DFT results

r2SCAN+D4 run on B1 lithium hydride finished: shear modulus (Hill average) = 45.40 GPa, Young's modulus (Hill average) = 96.23 GPa, elastic constant C11 = 85.08 GPa, elastic constant C12 = 12.12 GPa, elastic constant C44 = 52.54 GPa; vs expt.: shear modulus 36 GPa (isotropic average of measured elastic constants), Young's modulus 77.6 GPa (polycrystal, 298 K, 7Li isotope, ultrasound), C11 65.31 GPa (single crystal, 298 K, natural Li isotopes, adiabatic), C12 14.76 GPa (single crystal, 298 K, natural Li isotopes, adiabatic), C44 46.2 GPa (NaCl type, single crystal, 298 K, 7Li isotope, ultrasonic)
DFT-PBEsol run on tetragonal TiCoNiAl (P4mm, no. 99) finished: volume = 12.3 Å³/atom